DFT results

crystal & space group & method & result & observed \\
\hline
CaN & #12 & DFT-r2SCAN & volume per atom 18 Å³ per atom & - \\
W$_{2}$NiIr$_{4}$Ga & #123 & DFT-r2SCAN & modulus of rigidity (G) 155 GPa; E 396 GPa & - \\
Li$_{2}$GeWO$_{6}$ & #5 & DFT-r2SCAN & magnetic moment 0.0 Bohr magnetons per atom & - \\
alpha-mercury sulfide & #152 & DFT-r2SCAN & ΔE$_{f}$ -0.2 eV/atom & formation enthalpy -58.2 kJ/mol (α (cinnabar), 298 K) \\
RbLuSe$_{2}$ & #166 & DD-r²SCANH with spin-orbit coupling & theoretical band gap E$_{g}$ 3.2 eV & - \\
Cs2SrTa2O7 & I4/mmm & DFT-r2SCAN & ΔE$_{f}$ -3.0 eV/atom & - \\
IrTe2 & P-3m1 & r²SCAN+rVV10 & ρ 10.17 g/cm3; E$_{coh}$ 4.51 eV/atom; DOS(E$_{F}$) 0.566 per eV per atom & density 10.3 g/cm³ (X-ray density) \\
α-magnesium bismuthide & - & DFT-HSE06 & theoretical lowest direct bandgap 0.37 eV & - \\
CsNiPO$_{4}$ & #2 & DFT-r2SCAN & magnetic moment 0.0 Bohr magnetons per atom & - \\
LiMgCu & #107 & DFT-r2SCAN & ρ 3.38 g/cm3; signed distance to the hull of all other phases (positive above) 78 meV atom⁻¹; E$_{coh}$ 2.40 eV/atom; DOS(E$_{F}$) 0.34 per eV per atom & - \\
AuCu3-type TmPt$_{3}$ & - & DFT-PBE & ΔE$_{f}$ -1.1 eV/atom & formation enthalpy -364.4 kJ/mol (powder, direct synthesis calorimetry) \\
OsSi$_{3}$P$_{3}$H & #36 & an optimally tuned hybrid with spin-orbit coupling & theoretical band gap E$_{g}$ 1.9 eV & - \\